Calculated properties

Task: estimate the r²SCAN result for Zr4Cu3 (I4/mmm).
Answer: K_0 117 GPa

Q: What does isotropic Eliashberg theory in r2SCAN give for Ca3RhGa3 (Imm2) (spin-orbit: if heavy)?
A: The T_c from the isotropic Eliashberg equations using r2SCAN with any SOC correction applied is 0.4 K.

Task: estimate the isotropic Eliashberg theory in r2SCAN result for Y2Ni (#62) (spin-orbit: if heavy).
Answer: T_c from the isotropic Eliashberg equations using r2SCAN with any SOC correction applied 1.9 K

Task: estimate the r²SCAN result for pyrochlore Tl2Ru2O7(331).
Answer: surface energy per unit area 1.0 J/m2

Q: What does HSE06+D3 give for Zn3BeS4 (#160)?
A: The calculated minimum vertical gap between the valence and conduction bands is 3.92 eV, the theoretical density is 3.87 g/cc and the energy relative to competing phases is 46 meV atom⁻¹.

Task: estimate the HSE06+D3 result for Ga2SbP (#122).
Answer: net magnetic moment μ 0.0 μB per atom

Task: estimate the r²SCAN result for ilmenite-type MnGeO3 (R-3).
Answer: theoretical density 5.60 g/cc, energy relative to competing phases -11 meV atom⁻¹ and E_coh per atom 5.02 eV per atom
In experiments on MnGeO3 (orthopyroxene (enstatite type), Pbca), the density is 4.777 g/cm³ (X-ray lattice constants).

Q: What does Boltzmann equation in r2SCAN give for PbDy2Te4 (P2/m)?
A: The r2SCAN BTE coherent share of κ_lat at room temperature is 9.38 %, the lattice thermal conductivity anisotropy κ_max/κ_min at room temperature (r2SCAN) is 1.73, the lattice thermal conductivity along the least conductive direction at room temperature (r2SCAN) is 0.79 W/(m K), the r2SCAN average phonon linewidth-to-frequency ratio at room temperature is 3.2 % and the average lattice thermal conductivity at room temperature from the Boltzmann transport equation with r2SCAN is 1.09 W/(m K).

Task: estimate the r2SCAN+rVV10 result for the (121) surface of Ni2PdS4 (Imma).
Answer: surface energy per unit area 1.0 J/m2

Q: What does r2SCAN+rVV10 give for the (041) surface of TmTe5 (Cmcm)?
A: The WF is 5.0 eV.

Q: What does PBEsol, with the gap widened to HSE06's give for 1T-PtS2?
A: The electronic part of the relative permittivity after widening the bandgap to that of HSE06 is 12.9 and the static permittivity ε_s (HSE06-corrected band gap) is 14.0.

Q: What does r²SCAN give for GdZnGa (P63/mmc)?
A: The cell volume per atom is 20 Å³/atom.

Task: estimate the r2SCAN+rVV10 result for FeAl2S4 (#164).
Answer: theoretical density 2.84 g/cc, energy relative to competing phases 50 meV atom⁻¹ and E_coh per atom 4.54 eV per atom

Q: What does r2SCAN+U give for RaLaMn2O6 (P4/mmm)?
A: The net magnetic moment μ is 0.7 μB per atom.

Q: What does r²SCAN give for PuSbTe (#129)?
A: The theoretical density is 9.36 g/cc, the energy relative to competing phases is -85 meV atom⁻¹, the E_coh per atom is 3.84 eV per atom and the DOS at the Fermi level is 0.15 per eV per atom.

Q: What does HSE06 give for GaAlN2 (#156)?
A: The highest Γ-point phonon frequency without LO–TO splitting (HSE06) is 728 cm-1, the HSE06 integrated intensity of the strongest infrared band is 1408 km/mol per formula unit, the total IR intensity per unit volume (HSE06) is 90.54 km/mol per Å³ and the strongest IR line intensity normalized to the sum of all IR intensities, calculated with HSE06 is 36 %.

Task: estimate the r2SCAN+rVV10 result for IrGe (Pnma).
Answer: E_form -0.3 eV per atom
Experiment gives it a formation enthalpy of -66.21 kJ/mol (direct synthesis calorimetry).

Task: estimate the r2SCAN, for the best-conducting or the mean polarisation result for La4Zn2O (#139) (remark: above a zero of ε1 at 0.39 eV that is too damped to count).
Answer: lowest plasmon excitation energy (polarization-averaged or polarized along the best-conducting direction) 11.70 eV

Q: What does r²SCAN give for Mn6Co6Ga3Ge (#160)?
A: The theoretical density is 8.30 g/cc, the energy relative to competing phases is 28 meV atom⁻¹, the E_coh per atom is 4.00 eV per atom and the DOS at the Fermi level is 0.34 per eV per atom.

Task: estimate the r²SCAN result for V5Ge (Cmmm).
Answer: K_0 195 GPa

Task: estimate the r2SCAN+rVV10 result for NaInTe2 (I-42d).
Answer: wavenumber of the lowest optical phonon at the Γ point 32 cm-1, highest zone-centre phonon wavenumber with the longitudinal-optical (LO) correction 202 cm-1 and mean infrared-active phonon frequency 113 cm-1

Task: estimate the PBEsol result for Co5Ni3Al18 (#8) (compare: mixture).
Answer: GGA-PBEsol atomic volume 13.58 Å³/atom and formation energy calculated with the PBEsol functional -0.489 eV per atom

Q: What does r²SCAN give for π-GdBO3 (#15)?
A: The modulus of rigidity (G) is 95 GPa and the elastic modulus is 241 GPa.

Q: What does r²SCAN give for BaPd2In3 (#191)?
A: The theoretical density is 8.02 g/cc, the energy relative to competing phases is 47 meV atom⁻¹, the E_coh per atom is 3.51 eV per atom and the DOS at the Fermi level is 0.58 per eV per atom.

Task: estimate the r2SCAN+rVV10 result for KSn4Te5(101) (#12).
Answer: WF 4.3 eV

Task: estimate the r²SCAN result for Fe4Co3(10-14) (#166).
Answer: surface energy per unit area 2.8 J/m2

Q: What does r²SCAN give for the (041) surface of Hf2CuGe4 (Cmcm)?
A: The surface energy per unit area is 1.4 J/m2.

Task: estimate the r²SCAN result for Sc2CoIn (#225).
Answer: theoretical density 5.63 g/cc, energy relative to competing phases 85 meV atom⁻¹, E_coh per atom 4.18 eV per atom and DOS at the Fermi level 0.36 per eV per atom

Q: What does r²SCAN give for MgSiAsP (#9) (temperature: 300)?
A: The r2SCAN-BTE phonon thermal conductivity at room temperature, maximised over all directions is 20.94 W/(m K), the direction-averaged phonon thermal conductivity of the isotopically pure crystal at room temperature from the Boltzmann transport equation with r2SCAN is 18.87 W/(m K), the four-phonon scattering fraction for heat-carrying modes at room temperature from the Boltzmann transport equation with r2SCAN is 6.3 %, the cutoff MFP giving half of the total lattice thermal conductivity at room temperature by the BTE with the r2SCAN meta-GGA is 223.4 nm, the r2SCAN-BTE κ_l ∥ a at room temperature is 18.31 W/(m K) and the lattice thermal conductivity along the b axis at room temperature (BTE, r2SCAN) is 17.31 W/(m K).

Q: What does r²SCAN give for MnCo2Ga4 (R-3m)?
A: The width of the photon-energy range with indefinite permittivity is 0.00 eV, the chroma √(a*² + b*²) is 6, the lightness index L* is 73.6, the a* is 5, the CIELAB yellow-blue coordinate b* is 5 and the minimum ħω_p over polarizations is 1.28 eV.

Task: estimate the r2SCAN+U result for NiAu2GeO4 (P2/c).
Answer: calculated minimum vertical gap between the valence and conduction bands 0.25 eV

Task: estimate the r²SCAN result for Sc2PtGe (#38).
Answer: theoretical density 7.85 g/cc, energy relative to competing phases 16 meV atom⁻¹, E_coh per atom 5.53 eV per atom and DOS at the Fermi level 0.39 per eV per atom